Simulation summary

Task: estimate the PBE+U result for CaGeV2O8 (C2/c).
Answer: largest local spin magnetic moment μ_spin 0.000 Bohr magnetons

Q: What does r2SCAN+rVV10 give for WSTe (R3m)?
A: The V/N is 21 Å³ per atom.

Task: estimate the PBE result for rutile palladium(II) fluoride (P4_2/mnm) (remark: doubtful).
Answer: mean nearest-neighbour distance 2.103 Å

Task: estimate the rigid-ion Morse (force field) result for Ba2TiSnO6 (P4/mmm).
Answer: V/N 13 Å³ per atom

Task: estimate the r²SCAN result for CsYHgSe3 (Cmcm) (+1% biaxial strain in the (001) plane).
Answer: average electron effective mass 0.27 m₀

Q: What does PBE+U give for Eu2Cu3P2As2 (Ibam)?
A: The lattice parameter along the a axis is 9.867 Å, the cell length b is 12.02 Å and the c-axis lattice parameter is 5.920 Å.

Task: estimate the PBEsol result for InGa5Sc2N8 (P-42m) (-2% uniaxial strain parallel to [001]).
Answer: lattice parameter along the a axis 4.664 Å, c-axis lattice parameter 9.177 Å, volumetric mass density 5.535 g/cm^3, mean nearest-neighbour distance 1.985 Å, shortest bond length from Ga to its first coordination sphere 1.953 Å and maximum distance from Ga to its first-shell neighbors 1.967 Å

Task: estimate the PBE0@PBE result for Hf3SnS8 (P-3m1) (+3% biaxial strain in the (0001) plane).
Answer: calculated lowest direct bandgap 3.383 eV

Q: What does MACE-MPA-0 (machine-learned potential) give for BeZn3Te4 (Cm) (46% unlike-species pairs, Cm ordering)?
A: The ΔEf is -0.5 eV per atom.

Q: What does HSE06@PBE give for SnSi5Ge6 (Pm) (+0.8% uniaxial strain parallel to [100])?
A: The calculated lowest direct bandgap is 0.863 eV.

Task: estimate the SevenNet-l3i5 (machine-learned potential) result for β-cristobalite silicon dioxide (Fd-3m).
Answer: V/N 17 Å³ per atom
In experiments on it, the volume is 15.04 Å³/atom (diffraction).

Q: What does PBE give for NaYbS2 (R-3m)?
A: The volumetric mass density is 4.885 g/cm^3, the mean nearest-neighbour distance is 2.759 Å, the lattice parameter along the a axis is 3.914 Å, the c-axis lattice parameter is 20.00 Å and the S-site bond length averaged over the 6 nearest neighbours is 2.812 Å.
In the lab, NaYbS2 (R-3m) shows a = 3.901, c = 19.736 Å (diffraction).

Task: estimate the PBE result for VFe2Sn (Ama2).
Answer: V/N 15 Å³ per atom
Measurements on VFe2Sn (Fm-3m) find a volume of 13.23 Å³/atom (diffraction).

Task: estimate the PBE result for AlCu (R-3m).
Answer: V/N 14 Å³ per atom
As measured, AlCu (C2/m) has a volume of 14.03 Å³/atom (diffraction).

Task: estimate the PET-OMat-S+D3(BJ) (machine-learned potential) result for Sr3SbCl3 (Pm-3m) (remark: without LO-TO splitting).
Answer: highest phonon wavenumber at q = 0 (without LO–TO splitting) 186 cm^-1

Task: estimate the GFN1-xTB (tight binding) result for GeSi3C3Sn (P3m1).
Answer: B0 141 GPa

Q: What does RPBE give for AuCuMn2As2 (P-4m2)?
A: The DOS within ~0.2 eV of EF is 0.416 states/eV per atom, the spin polarization near the Fermi level is 4.34 % and the largest local spin magnetic moment μ_spin is 3.693 Bohr magnetons.

Task: estimate the WC result for a sheet of BiAsSeTe2.
Answer: electron affinity 4.4 eV

Q: What does PBE give for Hf2ZrRuN4 (Pmmm) (at the lattice parameters of Hf2TiRuN4)?
A: The DOS within ~0.2 eV of EF is 0.344 states/eV per atom.

Q: What does r2SCANh give for ScAlN2 (P4/mmm) (ε_biax = +1% in the (110) plane)?
A: The calculated lowest direct bandgap is 1.844 eV.

Q: What does PBE+D3(BJ) give for MoReSe4 (P-6m2) (at 3 GPa)?
A: The lattice parameter along the a axis is 3.219 Å, the c-axis lattice parameter is 12.36 Å, the volumetric mass density is 8.954 g/cm^3, the mean nearest-neighbour distance is 2.517 Å, the shortest bond length from Se to its first coordination sphere is 2.514 Å and the maximum distance from Se to its first-shell neighbors is 2.521 Å.

Q: What does PBE give for CdZnO2 (P3m1)?
A: The V/N is 14 Å³ per atom.

Q: What does PW91 give for AuIn (P3m1) (-3% (0001) biaxial strain, out-of-plane dimension fixed)?
A: The DOS within ~0.4 eV of EF is 0.329 states/eV per atom.

Q: What does PBE give for PrLaAl2Si2 (Imm2)?
A: The DOS within ~0.2 eV of EF is 1.205 states/eV per atom, the spin polarization near the Fermi level is 75.72 % and the largest local spin magnetic moment μ_spin is 2.033 Bohr magnetons.